DFT results

BVC2 (P63mc) by PBEsol -> cell parameter a 2.931 Å, lattice parameter c 9.447 Å, volumetric mass density 4.054 g/cm^3, ⟨dNN⟩ 1.728 Å
BiTeCl (P63mc, hexagonal) by r²SCAN+SOC -> orientationally averaged effective hole mass (harmonic average) 0.444 m0
CrTaTe4 (P2/m, monoclinic), spin polarization neglected by LDA (VWN) (remark: doubtful: it includes the strain energy of another functional's geometry) -> energy referenced to the state obtained from a ferromagnetic (FM) initial guess 193.3 meV per Cr atom
ordered WSe1.75Te0.25 (Cm, monoclinic) by PBE+D3(BJ) (remark: doubtful: the k-points may have missed a band edge, or a crossing of bands) -> electron band mass 0.44 m0
Ag2PbZrS4 (C2/m, monoclinic) by PET-OMat-S (machine-learned potential) -> formation enthalpy -0.69 eV per atom
CdNiCl4 (C2/m, monoclinic), uniaxial [010] strain of +1.2% by r²SCAN+rVV10 -> total magnetic moment per atom 0.33 μB/atom
ordered InSe0.5S0.5 (P-6m2, hexagonal), -1% biaxial strain parallel to (0001) by r²SCAN+rVV10 -> average volume per atom 27.7 Å3/atom
cubic CaTiO3 (Pm-3m), started as Pm-3m by TPSS (remark: doubtful: it includes the strain energy of another functional's geometry) -> formation enthalpy -3.16 eV per atom; vs expt.: CaTiO3 (perovskite, Pnma): formation enthalpy = -1661 kJ/mol (298.15 K)
ordered MgCdPBr0.5Cl0.5 (C2, monoclinic) by PET-OMAD-S (machine-learned potential) -> lowest Γ-point phonon frequency excluding acoustic modes (imaginary reported as negative) 47.07 cm⁻¹
Zr4In2CN (P-3m1) by PET-OMat-S (machine-learned potential) -> C44 65.84 GPa
cubic SrF2 (Fm-3m, cubic) by BLYP -> isotropic shear modulus μ (Hill approximation) 32.44 GPa, modulus of elasticity (Hill average) 83.91 GPa, C11 118.5 GPa, C12 42.17 GPa, C44 29.11 GPa; vs expt.: shear modulus = 35 GPa (cubic, 293 K, polycrystal average from single-crystal data), Young's modulus = 90 GPa (cubic, polycrystal, 293 K), C11 = 123.5 GPa (fluorite, single crystal, 300 K, ultrasonic), C12 = 45 GPa (single crystal), C44 = 31.9 GPa (298 K, ultrasonic pulse superposition)
Zn4Te2SSe (Amm2), at 2 GPa by PBEsol -> electron band mass 0.12 m0